{"compound": "Y2NiCoO6", "space_group": "P-6m2", "method": "HSE06", "remark": "not the ground state", "computed band gap [eV]": 0.00}
{"compound": "strontium bromide iodide", "space_group": "P4/nmm", "system": "P = 1 GPa", "method": "HSE06+D3(BJ)", "computed band gap [eV]": 4.10, "experiment": "SrIBr (Pnma) at ambient pressure: optical gap 5.7 eV (78 K)"}